Simulation summary

At the PBEsol+SOC level, WGeSi (No. 107) (at 12 GPa) shows a DOS within ~0.2 eV of E_F of 0.126 states/eV per atom.
At the DFT-PBE level, LaPt2Si2 (No. 139) shows a DOS within ~0.2 eV of E_F of 0.601 states/eV per atom.
According to DFT-PBEsol, V2CN (No. 164) (+2% uniaxial strain along [0001], other dimensions held) has a DOS within ~0.2 eV of E_F of 0.857 states/eV per atom, a spin polarisation of the electronic states near the Fermi level of -7.05 %, a highest spin magnetic moment among all atomic sites of 0.203 μB, a strain energy of 8.003 meV per atom and a uniaxial stress (tension positive) of 14.35 GPa.
According to DFT-PBEsol, L12 ScGa3 (No. 221) has a DOS within ~0.2 eV of E_F of 0.451 states/eV per atom and a mean carrier speed at the Fermi energy of 5.987 10⁵ m/s.
At the DFT-PBEsol level, Zr4WSi5 (R-3m) (at 4 GPa) (remark: doubtful) shows a DOS within ~0.2 eV of E_F of 0.390 states/eV per atom.
At the DFT-PBEsol level, ZrNb2CN2 (Immm) (on the lattice of TaNb2CN2) shows a DOS within ~0.2 eV of E_F of 0.394 states/eV per atom.
At the DFT-PBE level, KSn2 (Fd-3m) (on the lattice of KBi2) (remark: doubtful) shows a DOS within ~0.2 eV of E_F of 0.994 states/eV per atom.
According to AM05, ordered Ta0.5Nb0.5W (No. 10) has a DOS within ~0.2 eV of E_F of 0.683 states/eV per atom and a mean carrier speed at the Fermi energy of 5.919 10⁵ m/s.
At the PBE+D3 level, SrPbCuO3 (No. 44) (at 10 GPa) shows a DOS within ~0.2 eV of E_F of 0.129 states/eV per atom.
According to DFT (LDA), RuCuAl4 (No. 97) has a DOS within ~0.2 eV of E_F of 0.510 states/eV per atom.
According to DFT (r2SCAN), AuSe2 (No. 58) (on the lattice of CuSe2) has a DOS within ~0.2 eV of E_F of 0.385 states/eV per atom.
At the DFT-PBE level, AuZnAl (F-43m) shows a DOS within ~0.2 eV of E_F of 0.349 states/eV per atom, a mean carrier speed at the Fermi energy of 11.82 10⁵ m/s, an arithmetic mean of the Voigt and Reuss shear moduli of 14.80 GPa, a Hill-averaged Young's modulus of 42.15 GPa, an elastic tensor component C11 of 105.0 GPa and an elastic tensor component C12 of 85.64 GPa.
According to DFT-PBE, Cu3AsP2Cl2 (No. 42) has a DOS within ~0.2 eV of E_F of 0.438 states/eV per atom.
At the PBE+D3(BJ) level, AlP3N4 (No. 25) shows a DOS within ~0.2 eV of E_F of 0.282 states/eV per atom.
At the DFT-PBEsol level, NbTi3Si2Ge2 (No. 47) (+2% uniaxial strain along [001], other dimensions held) shows a DOS within ~0.2 eV of E_F of 0.637 states/eV per atom, a strain energy of 3.937 meV per atom and a uniaxial stress (tension positive) of 4.644 GPa.
At the DFT-PBEsol level, Fe2Mn3 (I4/mmm) (remark: not the ground state) shows a DOS within ~0.2 eV of E_F of 1.180 states/eV per atom, a spin polarisation of the electronic states near the Fermi level of 48.17 % and a highest spin magnetic moment among all atomic sites of 2.174 μB.
At the r2SCAN+SOC level, BiSb (Fm-3m) (remark: doubtful) shows a DOS within ~0.2 eV of E_F of 0.362 states/eV per atom and a mean carrier speed at the Fermi energy of 6.238 10⁵ m/s.
According to RPBE, hexagonal close-packed Nb has a DOS within ~0.2 eV of E_F of 1.434 states/eV per atom and a mean carrier speed at the Fermi energy of 4.744 10⁵ m/s.
According to DFT-PBEsol, Cu5Sn3 (No. 187) has a DOS within ~0.2 eV of E_F of 0.298 states/eV per atom.
According to DFT-PBEsol, TaMoS3Se (No. 156) (+1.6% biaxial strain in the (0001) plane, other dimensions held) has a DOS within ~0.2 eV of E_F of 0.421 states/eV per atom.
At the DFT-PBEsol level, CoAg (P-6m2) (-3% uniaxial strain along [11-20]) shows a DOS within ~0.2 eV of E_F of 1.131 states/eV per atom, a mean carrier speed at the Fermi energy of 3.044 10⁵ m/s, a spin polarisation of the electronic states near the Fermi level of -73.44 % and a highest spin magnetic moment among all atomic sites of 1.813 μB.
According to LDA (VWN), SnMoSe4 (No. 187) (+2.25% biaxial strain in the (0001) plane, other dimensions held) has a DOS within ~0.2 eV of E_F of 0.310 states/eV per atom.
According to DFT (r2SCAN), NbMo3 (No. 65) has a DOS within ~0.2 eV of E_F of 0.475 states/eV per atom and a mean carrier speed at the Fermi energy of 7.085 10⁵ m/s.
At the DFT-PBE level, SiSb (No. 187) shows a DOS within ~0.2 eV of E_F of 0.568 states/eV per atom.
According to DFT-PBEsol, IrPtGe2 (Pmc21) (-3.6% biaxial strain in the (010) plane) has a DOS within ~0.2 eV of E_F of 0.161 states/eV per atom.
According to WC+SOC, MnTe (P63/mmc) (+1.5% biaxial strain in the (11-20) plane) has a DOS within ~0.2 eV of E_F of 0.343 states/eV per atom, a mean carrier speed at the Fermi energy of 3.013 10⁵ m/s and a highest spin magnetic moment among all atomic sites of 3.825 μB. Experiment gives unstrained MnTe (P63/mmc) an ordered moment of 4.35 μB (single crystal, for Mn, single-crystal neutron diffraction at 90 K).
At the DFT-PBE level, AgCu2Ga (No. 216) shows a DOS within ~0.2 eV of E_F of 0.278 states/eV per atom and a mean carrier speed at the Fermi energy of 11.80 10⁵ m/s.
According to PBE+D3(BJ)+SOC, gray tin (Sn) (+1.5% uniaxial strain along [111]) has a DOS within ~0.2 eV of E_F of 0.070 states/eV per atom.
At the AM05 level, cubic Heusler Mn3Ge (No. 225) (remark: doubtful) shows a DOS within ~0.2 eV of E_F of 0.786 states/eV per atom, a mean carrier speed at the Fermi energy of 1.826 10⁵ m/s, a spin polarisation of the electronic states near the Fermi level of 86.44 %, a highest spin magnetic moment among all atomic sites of 2.558 μB and an energy difference ΔE with respect to the P63/mmc phase of -78.04 meV per atom. When Mn3Ge (D0_19, P63/mmc) is measured, the ordered moment is 2.4 μB (for Mn, 77 K, composition Mn3.4Ge).
According to DFT-PBE, Ag5CuSn2 (No. 6) (+1% biaxial strain in the (001) plane) (remark: doubtful: the k-mesh, or the interpolation on it, may be too coarse) has a DOS within ~0.2 eV of E_F of 0.281 states/eV per atom.
According to DFT (LDA), Si2CGe (No. 115) (-3% uniaxial strain along [100]) has a DOS within ~0.2 eV of E_F of 0.178 states/eV per atom and a mean carrier speed at the Fermi energy of 7.004 10⁵ m/s.
According to revPBE, Ag3Cu3Sn2 (No. 6) has a DOS within ~0.2 eV of E_F of 0.298 states/eV per atom.